[rVV10] EuGa2Se4 (Fddd): lattice constant a = 13.015 Å, lattice constant b = 21.478 Å, lattice constant c = 21.587 Å [experimental value: a = 12.736, b = 21.336, c = 21.579 Å (diffraction, on the paper's own axes)]
[r²SCAN with its own U and V] orthorhombic GdScO3, at the r2SCAN geometry: spin moment of Gd = 6.85 μB
[revTPSS] cotunnite-type SrH2 (Pnma): volume = 14.7 Å³ per atom [experimental value: volume 14.93 Å³/atom (293 K, diffraction)]
[AM05] Bi1 Mn2 O5 (Pbam): bulk modulus = 149 GPa [experimental value: bulk modulus 138 GPa (synchrotron powder XRD in diamond anvil cell)]
[revPBE] K3 Mo10 O30 (C2/m): volume = 16.0 Å³ per atom [experimental value: volume 14.08 Å³/atom (diffraction)]
[HSEsol] B1 Co1 (Pnma): net magnetic moment = 0.00 μB per atom
[HSEsol] anatase TiO2 (I41/amd): volume = 11.1 Å³ per atom [experimental value: volume 11.37 Å³/atom (298 K, diffraction)]
[vdW-DF3-opt2] Yb (Fm-3m): longitudinal speed of sound = 2.03 km/s, transverse speed of sound = 1.12 km/s, Debye temperature = 101 K [experimental value: Yb (fcc, Fm-3m): longitudinal speed of sound 1820 m/s; Yb (α, P63/mmc): Debye temperature 117.6 K (calorimetric, value at 0 K)]
[rev-vdW-DF2] Ta3N5 (Cmcm): lattice constant a = 3.889 Å, lattice constant b = 10.279 Å, lattice constant c = 10.299 Å [experimental value: a = 3.893, b = 10.264, c = 10.264 Å (diffraction, on the paper's own axes)]
[r²SCAN+D4] YbTe (Fm-3m): TO phonon at Γ = 120 cm⁻¹ [experimental value: zone-centre TO phonon 98 cm⁻¹ (IR)]
[PBE0] Bi4Ge3O12 (I-43d): computed band gap = 5.71 eV [experimental value: band gap 4.1 eV (eulytite, 298 K, approximate)]
[PBE0] orthorhombic perovskite CaZrO3: isotropic shear modulus = 95.7 GPa, isotropic Young's modulus = 241 GPa, isotropic Poisson's ratio = 0.256, elastic constant C11 = 313 GPa, elastic constant C12 = 91.1 GPa, elastic constant C13 = 117 GPa [experimental value: Young's modulus 180 GPa (ceramic)]
[r2SCAN meta-GGA] antifluorite Na2S: formation energy = -1.27 eV per atom [experimental value: formation enthalpy -365 kJ/mol, or -1.26 eV/atom (298 K, thermochemical tables)]
[RPBE] Ba1 O9 Ti4 (Pmmn): static dielectric constant = 92.7 [experimental value: static permittivity 38 (ceramic, at 7 GHz)]
[r²SCAN+D4] rutile FeF2 (P42/mnm): elastic constant C33 = 187 GPa, elastic constant C44 = 36.3 GPa, elastic constant C66 = 83.1 GPa [experimental value: C33 184 GPa (1.5 K)]
[DFT (PBEsol)] Cr1 P4 (C2/c): spin moment of Cr = 0.00 μB
[vdW-DF-cx] Mo (Im-3m): isotropic shear modulus = 125 GPa, isotropic Young's modulus = 326 GPa, isotropic Poisson's ratio = 0.305, elastic constant C11 = 490 GPa, elastic constant C12 = 174 GPa, elastic constant C13 = 174 GPa [experimental value: shear modulus 122 GPa (298 K), Young's modulus 317 GPa (bcc, 293 K), Poisson's ratio 0.305 (bcc), C11 450 GPa (bcc), C12 176 GPa (bcc)]
[r²SCAN+D3] H9 K2 Re1 (P-62m): formation energy = -0.34 eV per atom
[r²SCAN0] rock salt EuO: spin moment of Eu = 6.81 μB [experimental value: ordered moment 6.9 μB (rock salt, for Eu)]
[revTPSS] Cl4 W1 (C2/m): formation energy = -0.83 eV per atom [experimental value: formation enthalpy -443 kJ/mol (298 K)]
[r²SCANh] K1 O8 W2 Yb1 (C2/c): volume = 12.8 Å³ per atom
[HSE06+D3] Na2 O7 Ti3 (P21/m): computed band gap = 4.95 eV [experimental value: optical gap 3.7 eV (pristine, undoped, UV-vis diffuse reflectance)]
[vdW-DF-cx] skutterudite RhAs3: volume = 19.0 Å³ per atom [experimental value: volume 18.86 Å³/atom (diffraction)]
[HSE06+D3] B20 MnSi (P213): spin moment of Mn = 3.12 μB [experimental value: ordered moment 0.4 μB (B20, for Mn, approximate, helical ordered state)]
[r2SCAN meta-GGA] B6 Eu1 (Pm-3m): volume = 10.2 Å³ per atom [experimental value: volume 10.51 Å³/atom (diffraction)]
[DFT (PBE)] Co2 Si1 Ti1 (Fm-3m): lattice constant a = 5.750 Å [experimental value: a = 5.729 Å (powder X-ray diffraction)]
[HSE06 hybrid DFT] monoclinic GeP (C2/m) (remark: it relaxed far from the starting structure): computed least direct gap = 2.12 eV [experimental value: band gap 0.9 eV]
[PBE0] Be (P63/mmc) (remark: without LO-TO splitting): highest zone-center phonon frequency = 715 cm⁻¹
[DFT (PBE)] Li2SO4·H2O (P21): volume = 10.8 Å³ per atom [experimental value: volume 10.33 Å³/atom (diffraction)]
[r²SCAN+D4] Co1 Cu2 S4 Sn1 (I-42m): spin moment of Co = 2.22 μB
[optB86b-vdW] kosmochlor (NaCrSi2O6): spin moment of Cr = 2.35 μB [experimental value: ordered moment 2.3 μB (for Cr)]
[DFT-LDA] wurtzite CdS (remark: the highest of several in any direction): LO phonon at Γ = 298 cm⁻¹ [experimental value: zone-centre LO phonon 305 cm⁻¹ (wurtzite, A1, approximate)]